DFT results

At the r2SCAN level, ZrNi2Al5 [I4/mmm, no. 139] shows a mean atomic volume of 14.5 Å³ per atom. At the r2SCAN level, ScHf3N2 [P-3m1, no. 164] shows a bulk modulus of 158 GPa. According to r2SCAN, the TiNiGe(112) surface [Pnma, no. 62] (spin-paired calculation) has a work function φ of 4.54 eV. According to r2SCAN+U, CuCrO4 [P-1] has a calculated lowest direct bandgap of 1.95 eV. At the r2SCAN level, BeSiAsP [Cc, no. 9] shows a ΔE_f of -0.37 eV atom⁻¹. At the r2SCAN level, the CuAsTe(100) surface [Pbcn, no. 60] shows a surface energy of 0.32 J/m^2. At the r2SCAN level, the (210) surface of FeB2 [Pnma] (no spin) shows a surface energy of 2.77 J/m^2. According to r2SCAN, Pd7Se2 [P21/c, no. 14] has a ΔE_f of -0.17 eV atom⁻¹. At the r2SCAN level, rocksalt TiO shows a modulus of elasticity in shear of 70.8 GPa and an elastic modulus of 189 GPa. According to r2SCAN, GaAl4Sb5 [Imm2] has a bulk modulus of 55 GPa. According to r2SCAN+rVV10, α-BeH2 [Ibam] (no spin) has a ΔE_f of -0.10 eV atom⁻¹. In experiments on BeH2 (phase not stated), the formation enthalpy is -0.0656 eV/atom (298 K). According to the RPA on the volume (on r2SCAN's orbitals), PdSbTe [P213, no. 198] has a volume in the random-phase approximation of 23.56 Å³ per atom. As measured, it has a volume of 23.27 Å³/atom (diffraction). According to r2SCAN+rVV10, CsAl3(Se2O5)3(SeO3)2 [P-62c, no. 190] has a crystallographic density D_x of 4.08 g/cm³, an E_hull (compound itself excluded from the hull) of -23 meV per atom and an E_coh of 4.33 eV atom⁻¹. According to r2SCAN, the half-Heusler PrPtBi(110) surface has a surface energy of 1.02 J/m^2. At the r2SCAN+DMFT at 600 K, paramagnetic level, LaCu7O12 [Im-3, no. 204] shows a m*/m_DFT from DMFT of 1.30, a coefficient of the T-linear electronic heat capacity per formula unit in DMFT of 23.7 mJ/(mol K²), a largest equal-time local moment along one axis in DMFT of 0.96 μB, a maximum persistent local magnetic moment along one axis in the paramagnetic state (DMFT) of 0.10 μB and a calculated energy gap of the paramagnetic state from dynamical mean-field theory of 0.0 eV. At the r2SCAN level, SrV4O9 [P4/n, no. 85] shows a modulus of elasticity in shear of 39 GPa and an elastic modulus of 95 GPa.